[PET-OMat-S (machine-learned potential)] vanadium diboride (space group R-3m): V/N = 8.4 Å3/atom; vs measured: VB2 (P6/mmm): volume 7.82 Å³/atom (diffraction)
[r2SCAN+SOC] hexagonal Pd2Ge (space group P-62m), +3% biaxial strain in the (0001) plane: V/N = 15.1 Å3/atom
[r2SCAN+SOC] ZnHf4C2P (space group P-6m2): V/N = 15.7 Å3/atom
[mBEEF] delafossite copper gallium oxide (space group R-3m): V/N = 11.1 Å3/atom; vs measured: volume 11.32 Å³/atom (diffraction)
[MS-B86bl] NiFeHfSi2 (space group I-4m2): V/N = 13.3 Å3/atom
[PBEsol] zincblende beryllium oxide: V/N = 6.9 Å3/atom; vs measured: BeO (P63mc): volume 6.90 Å³/atom (diffraction)
[optPBE-vdW] Hg3ZnSeS2Te (space group Cm): V/N = 28.8 Å3/atom
[BEEF-vdW] Zn2AgSrSi2 (space group P-3m1): V/N = 20.1 Å3/atom
[mBEEF] MgLa2SiO6 (space group I4/m), -2.4% biaxial strain in the (001) plane: V/N = 10.7 Å3/atom
[r2SCAN] B3PSb2 (space group P3m1): V/N = 15.9 Å3/atom
[LDA] HP1-silicon disulfide, under 2 GPa: V/N = 19.5 Å3/atom; vs measured: SiS2 (I-42d) at ambient pressure: volume 21.34 Å³/atom (diffraction)
[LDA] NiGe (space group P63/mmc): V/N = 13.4 Å3/atom; vs measured: NiGe (Pnma): volume 13.40 Å³/atom (diffraction)
[rVV10] Ga3Hg3TeSe2I3 (space group P31m): V/N = 32.2 Å3/atom
[PBEsol] SnCdPb2Te4 (space group P4mm), under biaxial strain of -0.8% in the (110) plane: V/N = 30.8 Å3/atom
[PET-OMAD-S (machine-learned potential)] GaIn2Sc3N6 (space group P-3m1): V/N = 11.3 Å3/atom
[PBEsol] IrTaHf2O8 (space group Cmm2): V/N = 11.9 Å3/atom
[r2SCAN+SOC] Al4N3Sb (space group P3m1), at 3 GPa: V/N = 13.9 Å3/atom
[MS-B86bl] GaPtTi6 (space group Pm-3): V/N = 16.1 Å3/atom
[HSE06] LiNaSeO4 (space group F-43m): V/N = 18.3 Å3/atom
[BEEF-vdW] fluorite-type strontium bromide: V/N = 35.5 Å3/atom; vs measured: SrBr2 (P4/n): volume 32.22 Å³/atom (diffraction)
[PET-OMAD-S (machine-learned potential)] Zr4Hf2B3C (space group C2): V/N = 16.3 Å3/atom
[HISS] CN (space group Pnnm), -1.5% biaxial strain in the (010) plane: V/N = 5.8 Å3/atom
[LDA] Cu2CdGeTe4 (space group I-42m): V/N = 27.6 Å3/atom
[GAM] B2NP (space group Pmc21), under biaxial strain of -3.6% in the (100) plane: V/N = 8.1 Å3/atom